formula	space group	system	theory	remark	calculated band gap [eV]	measured
ScCu₃Ga₂	P6₃/mmc, #194	-	HISS	-	0.00	-
Li₂SnI₄	C2/m, #12	-	hybrid DFT (HSE06)	-	2.50	-
Sr₂MnO₃F	P4/nmm, #129	(100) surface, film 3.8 angstroms in thickness	DFT (PBEsol)	not the ground state	0.16	-
CaFe₂SiP	I4mm, #107	(100) surface, film 3.9 angstroms in thickness	hybrid DFT (HSE06)	doubtful	0.46	-
ordered Al₀.₂₅In₀.₅Ga₀.₂₅As	P-42m, #111	-	DFT (r2SCAN)	-	0.73	-
TiGeSe₄	I4₁/a, #88	-	hybrid DFT (HSE06)	-	0.00	-
Cs2SnCl6	P-3m1	(10-10) surface, 6.2 Å film	DFT (r2SCAN)	-	3.41	bulk Cs2SnCl6 (Fm-3m): optical gap = 4.66 eV (diffuse reflectance)
BaGeP₂	I-42d, #122	-	HISS	-	1.41	-
K₂UO₄	I4/mmm, #139	-	hybrid DFT (HSE06)	-	3.98	-
ScSeS	C2/m, #12	(110) surface, film 14.5 angstroms in thickness	HSEsol	-	1.40	-
L12 Fe₃Ge	-	-	r2SCAN-L	-	0.00	-
CoNiPtCu₄	C2/c, #15	-	PBEsol+DMFT	-	0.00	-